DFT results

| Crystal | Symmetry | System | Functional | Remark | V/N [Å³ per atom] | experiment |
|---|---|---|---|---|---|---|
| NbNiGe | #139 | - | vdW-DF-cx | - | 14.1 | - |
| TiTaHfAl5 | #123 | - | r2SCAN+rVV10 | - | 16.5 | - |
| GaAl2NP2 | #156 | -0.5% biaxial strain in the (0001) plane | PET-OMAD-S (machine-learned potential) | - | 16.7 | - |
| SiSn | #156 | +1.2% biaxial strain in the (10-10) plane | r2SCAN | - | 27.6 | - |
| KNaTl2I4 | #10 | - | SevenNet-l3i5 (machine-learned potential) | - | 42.8 | - |
| Na3TeH | Pm-3m | - | LDA | - | 19.7 | - |
| Ga3AlNAs3 | #6 | - | r2SCAN+D4 | - | 19.0 | - |
| La2HfZrGe2 | #71 | - | BEEF-vdW | - | 25.5 | - |
| CuAg2Al | I4/mmm | - | HSE06 | doubtful: it relaxed to a cell whose proportions differ from the given one's by over 8% | 15.5 | - |
| B2 PdCu | Pm-3m | at 4 GPa | MS-B86bl | - | 12.9 | PdCu (Pm-3m) at ambient pressure: volume 13.34 Å³/atom (diffraction) |
| Sr2Co6AlGa3 | #187 | - | PBEsol | - | 15.2 | - |
| MgAu2SnSe3Te | #8 | - | PET-OMat-S (machine-learned potential) | - | 29.3 | - |
| AgBPbO4 | #82 | - | PBEsol | - | 13.7 | - |
| InGaAl3P5 | Imm2 | -0.5% biaxial strain in the (001) plane | GFN1-xTB (tight binding) | - | 22.4 | - |
| MgSnSeO6 | #149 | - | PBEsol+D3 | - | 11.3 | - |
| CaPt6B2 | #191 | - | SevenNet-0 (machine-learned potential) | - | 16.8 | - |
| Mg4SeTe3 | I-42m | -1.6% biaxial strain in the (001) plane | LDA | - | 30.0 | - |
| silver metagermanate | #19 | - | HSE06 | - | 14.7 | - |
| Mg2NiO3 | #71 | - | PBEsol+U | - | 9.1 | - |
| CdPbF6 | #148 | - | r2SCAN | doubtful: two programs disagree under PBEsol | 15.6 | - |
| nitrogen | #136 | - | rev-vdW-DF2 | doubtful: two programs disagree under rev-vdW-DF2 | 21.4 | - |
| CaHgZn2Te4 | #82 | - | rev-vdW-DF2 | - | 34.5 | - |
| aluminum antimonide | - | - | optB88-vdW | - | 30.2 | volume 28.86 Å³/atom (diffraction) |
| NbF4 | I4/mmm | +1% uniaxial strain along [100] | vdW-DF2 | - | 14.2 | - |